DFT results

[MACE-MPA-0 (machine-learned potential)] Ga3P2As (space group Cm), Cm order: average volume per atom = 21.7 Å3/atom
[r²SCAN] ordered Ga0.75Al0.25P (space group R3m) (remark: doubtful: it includes the strain energy of another functional's geometry): formation energy per atom = -0.58 eV/atom
[PET-MAD-S 1.6 (machine-learned potential)] ordered InTe0.5Se0.5 (space group P4/mmm): lowest optical-branch frequency at the BZ center (negative for an imaginary mode) = -70.38 cm-1
[LDA] HfCoNiSi2 (space group I-4m2): DOS near EF (about ±0.2 eV) = 0.790 states/eV per atom, largest single-site spin moment (m_max) = 0.000 μB
[PBE] CuTlO2 (space group R-3m), on the lattice of NaTlO2: DOS near EF (about ±0.2 eV) = 0.760 states/eV per atom, avg. Fermi velocity vF = 2.607 10⁵ m/s
[r²SCAN] Bi2S3, ultrathin sheet, on the lattice of Bi2Se3: ionization potential = 6.07 eV
[PBE] GdYO2 (space group R3m), +1% biaxial strain in the (0001) plane: avg. Fermi velocity vF = 1.654 10⁵ m/s, largest single-site spin moment (m_max) = 6.900 μB, energy relative to the unstrained structure = 1.092 meV per atom, half-trace of the in-plane stress tensor (compression negative) = 1.866 GPa
[r²SCAN] Li2CdSnS4 (space group I-42m): CBM effective mass = 0.27 m₀
[SevenNet-l3i5 (machine-learned potential)] InGaScAlSe6 (space group R3): incompressibility = 60 GPa
[r²SCAN] MgBi (space group P-6m2), -1% biaxial strain in the (0001) plane (remark: doubtful: it relaxed to a cell whose proportions differ from the given one's by over 8%; without LO-TO splitting): top zone-centre optical mode = 193 cm-1
[PBE+D3(BJ)] AlBiO3 (space group R-3) (remark: doubtful: the cell may not be fully relaxed): c-axis length = 19.31 angstrom, density = 6.689 g cm⁻³ [measured: AlBiO3 (perovskite, R3c): density 8.201 g/cm³ (from unit-cell volume)]
[PBEsol] Pb2BiTaO6 (space group Amm2), +2.25% shear strain between [001] and [100]: CBM effective mass = 0.53 m₀
[LAK] TiAl3N4 (space group P-43m): DOS near EF (about ±0.2 eV) = 0.539 states/eV per atom
[PBE] ordered Hf0.5Zr0.25Ti0.25N (space group Pmm2): DOS near EF (about ±0.2 eV) = 0.356 states/eV per atom
[PBEsol0] FeSi-type RuSi (space group P2_13) (remark: doubtful: the step to a band edge, which was taken from another method's bands, may not hold here): computed minimum direct band gap = 1.426 eV [measured: band gap 0.26 eV (electrical transport)]
[HSE06@PBE] ordered In0.5GaAl0.5S3 (space group R3): computed minimum direct band gap = 2.118 eV